Computed values

Formula, Symmetry, Case, Method, Result, experiment
Ca2Al3Ga5, Amm2, -, r²SCAN+SOC, formation energy -0.34 eV per atom, -
Al4SiO8, C2/m, -1.2% biaxial strain in the (001) plane, r2SCAN, "hole mass (harmonic mean over directions) 5.979 m_e; energy relative to the unstrained cell 3.950 meV/atom; mean in-plane stress, positive in tension -5.173 GPa", -
LaY4ScO9, Cm, -, MACE-MPA-0 (machine-learned potential), formation energy -3.60 eV per atom, -
Rb2BaCd2S4, C2/m, on the lattice of Cs2BaCd2S4, DD-r²SCANH, calculated band gap 3.48 eV, -
TiPdNiGa, F-43m, -, r2SCAN, lattice constant a 6.042 Å; density 8.514 g/cm³; mean distance to the nearest neighbour 2.616 Å, -
N, P-1, -, r²SCANh, calculated smallest direct gap 8.703 eV, "N2 (Pa-3): optical gap 8.5 eV (film, 6 K, VUV absorption)"
In2Al3AsP4, R3m, -1.6% biaxial strain in the (0001) plane, HSE06, calculated band gap 1.24 eV, -
Mg4In3Cd, P4/mmm, -, r2SCAN, density 5.174 g/cm³; mean distance to the nearest neighbour 3.126 Å; lattice constant a 3.194 Å; lattice constant c 17.43 Å; mean distance from the Cd site to its 12 nearest neighbours 3.108 Å, -
Sn2HfO4, P42/mbc, -, MACE-MPA-0 (machine-learned potential), volume 17.5 Å³ per atom, -
In2Al4P3Sb3, P3m1, -3% biaxial strain in the (0001) plane, r2SCAN, volume 25.3 Å³ per atom, -
Mg2FeH6 (magnesium iron hexahydride), Fm-3m, +4.5% shear strain between [110] and [001], r2SCAN, lowest optical phonon at the zone centre (negative if imaginary) 137.3 cm⁻¹, -
KRuO3, R-3, +4.5% biaxial strain in the (0001) plane, r2SCAN, strain normal to the (0001) plane -2.569 %, -